formula, space group, system, theory, remark, result, experimental value
LaNi2S4, I41/a, without spin polarization, DFT-HSE06, doubtful: it relaxed to a cell whose proportions differ from the given one's by over 8%, volume 19.7 Å³/atom, -
Sr4Zr3O10, I4/mmm, +1% uniaxial strain along [110], PET-MAD-S 1.6 (machine-learned potential), -, "energy relative to the unstrained cell 0.924 meV/atom; uniaxial stress, positive in tension 1.958 GPa", -
Mg4Pd3Cu, R-3m, -, DFT-r2SCAN, -, volume 15.6 Å³/atom, -
La3FeSn, P4mm, -, DFT-r2SCAN, -, energy of formation -0.37 eV/atom, -
P2S2Se, R-3m, -, DFT (LDA), doubtful: the gap is so narrow that the bands may be inverted, hole mass (harmonic mean over directions) 0.229 m_e, -
zinc-blende CuCl, F-43m, -, r²SCAN+rVV10, -, volume 18.9 Å³/atom, volume = 19.90 Å³/atom (diffraction)
zeta phase FeZn13, -, "(001) biaxial strain, ε = +1.2%", DFT-r2SCAN, doubtful, energy relative to the unstrained cell 2.302 meV/atom, -
CSe2, P42/mnm, pressure: 4 GPa, rVV10, -, volume 23.1 Å³/atom, -
Mo3Sb, Pm-3n, +1% biaxial strain in the (001) plane, DFT-r2SCAN, -, density 10.15 g/cm³; mean distance to the nearest neighbour 2.626 Å; shortest distance from Sb to its first shell of neighbours 2.840 Å; longest distance from Sb to its first shell of neighbours 2.875 Å; strain normal to the (001) plane -0.680 %, -
Nb2Fe2In, P4/mbm, -, optB88-vdW, -, density of states within about 0.2 eV of the Fermi level 0.834 states/eV per atom, -
ScIn4, P21/m, -, DFT-r2SCAN, doubtful: it includes the strain energy of another functional's geometry, energy of formation -0.27 eV/atom, -
Ni2PtCu4Al3, P3m1, -, MACE-MPA-0 (machine-learned potential), without LO-TO splitting, top optical phonon 359 cm-1, -